First-principles data

Task: estimate the r²SCAN+rVV10 result for AlGaB2N3Sb (R3m) (1 + 1 superlattice).
Answer: average DOS within approximately ±0.4 eV of the Fermi level 0.094 states/eV per atom

Q: What does DFT (LDA) give for the hafnium zirconium zinc nitride HfZrZnN (Amm2) (1 + 1 superlattice) (remark: doubtful: it includes the strain energy of another functional's geometry)?
A: The E_form is -1.4 eV/atom.

Task: estimate the PET-MAD-S 1.6 (machine-learned potential) result for ordered TaTeSe1.5S1.5 (Pm) (1 + 1 superlattice).
Answer: VRH shear modulus G 24.53 GPa, Hill Young's modulus E_H 59.46 GPa, highest Γ-point phonon frequency of the simulation cell 364.6 1/cm, ν (Hill average) 0.212, longitudinal wave velocity of the polycrystalline aggregate 3.216 km/s and shear sound speed (polycrystalline) 1.944 km/s

Q: What does DFT-r2SCAN give for the La-Ta-Fe-Sn compound LaTaFeSn2 (Cmmm) (2 + 2 superlattice)?
A: The density is 8.697 g/cm³, the average nearest-neighbor distance is 2.835 angstrom, the unit-cell edge length a is 6.037 angstrom, the lattice constant b is 12.83 angstrom, the lattice parameter c is 12.10 angstrom and the average distance from Ta to its 8 nearest neighbors is 2.888 angstrom.

Q: What does DFT-PBEsol give for the Zr-Mn-In-Bi compound Zr6MnInBi (P-6)?
A: The E_form is -0.3 eV/atom.

Q: What does DFT-HSE06 give for Fe3N (P6322)?
A: The maximum local spin moment is 3.010 μB.
Experiment gives it an ordered moment of 2.2 μB (powder, for Fe, 4.2 K, time-of-flight neutron diffraction).

Task: estimate the r²SCAN-L result for the Mn-Co-Zn compound MnCoZn2 (P4/mmm).
Answer: average DOS within approximately ±0.4 eV of the Fermi level 0.582 states/eV per atom, spin polarization near E_F -49.31 % and maximum local spin moment 3.307 μB

Task: estimate the DFT-PBEsol result for La2VWN4 (Pmmm) (3 + 3 superlattice).
Answer: E_form -1.2 eV/atom

Task: estimate the DFT (LDA) result for PbMgSnSe3 (P3m1) (remark: doubtful: it includes the strain energy of another functional's geometry).
Answer: E_form -0.7 eV/atom

Q: What does DFT-r2SCAN give for ScNi4Zn (F-43m)?
A: The volume is 12 Å3/atom.

Q: What does DFT-r2SCAN give for the lanthanum yttrium gold oxide LaYAu2O4 (P-6m2) (2 + 2 superlattice) (remark: doubtful)?
A: The hole effective mass m_h* harmonically averaged over directions is 1.422 m0.

Q: What does vdW-DF-C09 give for a sheet of LuOBr (two layers, parallel, Br over Br)?
A: The VBM depth below vacuum is 7.0 eV.

Task: estimate the DFT-PBEsol result for the V-Pd compound V5Pd (P4/mmm).
Answer: volume 13 Å3/atom

Q: What does DFT-PBEsol give for hexagonal yttrium oxide (P-3m1)?
A: The bulk modulus is 151 GPa.
Experimentally, Y2O3 (Ia-3) has a bulk modulus of 143 GPa.

Task: estimate the LDA (VWN) result for the Y-Cd-Ag compound Y2CdAg (Fm-3m).
Answer: average DOS within approximately ±0.4 eV of the Fermi level 1.005 states/eV per atom

Task: estimate the mBEEF result for the Ir-Co compound IrCo4 (C2/m) (remark: doubtful: it includes the strain energy of another functional's geometry).
Answer: E_form 0.0 eV/atom

Task: estimate the optB86b-vdW result for PdAg2Au2 (Pmmm) (1 + 1 superlattice) (remark: doubtful: it includes the strain energy of another functional's geometry).
Answer: E_form -0.1 eV/atom

Task: estimate the DFT (LDA) result for ordered GaTe0.5S0.5 (P63mc) (remark: doubtful: it includes the strain energy of another functional's geometry).
Answer: E_form -0.4 eV/atom

Task: estimate the PET-OMat-S (machine-learned potential) result for the zinc chromium tungsten nitride Zn2CrWN4 (P3m1) (1 + 1 superlattice).
Answer: volume 10 Å3/atom

Task: estimate the OFR2 result for TaNbS4 (P-6m2) (3 + 3 superlattice).
Answer: average DOS within approximately ±0.4 eV of the Fermi level 0.676 states/eV per atom

Q: What does rSCAN give for the Nb-W-Ir compound NbWIr6 (P-3m1) (2 + 2 superlattice) (remark: doubtful: it includes the strain energy of another functional's geometry)?
A: The E_form is -0.5 eV/atom.

Q: What does DFT-PBEsol give for AuCoCaSiGe (Imm2) (3 + 3 superlattice)?
A: The volume is 17 Å3/atom.

Task: estimate the DFT-PBEsol result for the lanthanum silver oxide LaAgO3 (Ama2).
Answer: photon energy at which the absorption coefficient reaches 10 μm⁻¹ 1.793 eV, 589 nm reflectivity 32.71 %, 589 nm refractive index 3.182, extinction coefficient k at 589 nm 1.195, 193 nm refractive index 2.061 and extinction coefficient k at 193 nm 0.998

Task: estimate the r²SCAN+D3(BJ) result for NbSeS (P3m1) (3 + 3 superlattice).
Answer: density 5.500 g/cm³, average nearest-neighbor distance 2.528 angstrom, unit-cell edge length a 3.421 angstrom, lattice parameter c 18.23 angstrom, average distance from Se to its 3 nearest neighbors 2.591 angstrom and average distance from S to its 3 nearest neighbors 2.479 angstrom

Task: estimate the HSE06@PBE result for a free-standing 2D crystal of ordered AgBr0.5I0.5 (two layers, turned 180°, I over Br).
Answer: calculated lowest direct bandgap 2.271 eV

Task: estimate the DFT-r2SCAN result for SbGaSe2Te (R3m).
Answer: calculated bandgap 0.2 eV

Q: What does DFT-PBEsol give for the titanium tin phosphide Ti2SnP (P63/mmc)?
A: The E_form is -0.9 eV/atom.

Task: estimate the r²SCAN+rVV10 result for ordered InAsTe0.5S0.5Se2 (P3m1) (2 + 2 superlattice).
Answer: density 5.702 g/cm³, average nearest-neighbor distance 2.686 angstrom, unit-cell edge length a 3.906 angstrom, lattice parameter c 37.69 angstrom, average distance from S to its 6 nearest neighbors 2.797 angstrom and average distance from Te to its 6 nearest neighbors 3.006 angstrom

Task: estimate the DFT-HSE06 result for K2Na2PoTe (P4/nmm) (2 + 2 superlattice).
Answer: photon energy at which the absorption coefficient reaches 10 μm⁻¹ 3.482 eV, 589 nm reflectivity 15.46 %, 589 nm refractive index 2.296, extinction coefficient k at 589 nm 0.004, 193 nm refractive index 1.448 and extinction coefficient k at 193 nm 1.732

Task: estimate the SevenNet-l3i5 (machine-learned potential) result for ordered Ga0.5In0.5O (R-3m).
Answer: volume 15 Å3/atom

Task: estimate the DFT (LDA) result for the Zr-Fe compound Zr2Fe (I4/mmm).
Answer: E_form -0.2 eV/atom

Task: estimate the MACE-MPA-0 (machine-learned potential) result for MgIr2Sn2 (Pmmn).
Answer: E_form -0.3 eV/atom